ZrY2Sb3 in I4/mmm, substitutional phosphorus on the antimony site (PSb) (next to 2 Y and 4 Zr), 1-in-15 replacement; DFT-LDA; density of states within about 0.4 eV of the Fermi level: 0.289 states/eV per atom
Ba2AuSn3 in Fmmm, Sb substituting for Sn (site 1 of 2), 1 in 12; r2SCAN+SOC; density of states within about 0.4 eV of the Fermi level: 0.340 states/eV per atom
FeCo in R-3m; vdW-DF-C09; density of states within about 0.4 eV of the Fermi level: 0.924 states/eV per atom; spin polarisation near the Fermi level: -66.57 %; largest spin moment on one atom: 2.704 μB; vs lab value: Fe0.5Co0.5 (alloy): ordered moment 2.9 μB (for Fe, neutron diffraction)
Mo3YLiO8 in P3m1; GGA-PBEsol; density of states within about 0.4 eV of the Fermi level: 0.008 states/eV per atom
PtNi3CuAl3 in P4mm, Fe substituting for Pt, 1 in 4; r²SCAN; density of states within about 0.4 eV of the Fermi level: 0.453 states/eV per atom; spin polarisation near the Fermi level: -9.92 %; net spin moment of the cell: 2.585 μB; largest spin moment on one atom: 2.845 μB
CuMgBaSe3 in Cmcm, substitutional iodine on the selenium site (ISe) (4-fold site), 1-in-18 replacement; optB88-vdW; density of states within about 0.4 eV of the Fermi level: 0.671 states/eV per atom
GaCo4La in P-6m2; GGA-PBEsol; density of states within about 0.4 eV of the Fermi level: 1.194 states/eV per atom; spin polarisation near the Fermi level: -55.50 %; largest spin moment on one atom: 1.401 μB; vs lab value: GaCo4La (alloy, P6/mmm): ordered moment 0.6 μB (for Co, 293 K, neutron powder diffraction)
PdPt2 in I4/mmm, substitutional gallium on the platinum site (GaPt), 1-in-18 replacement; GGA-PBEsol; density of states within about 0.4 eV of the Fermi level: 1.356 states/eV per atom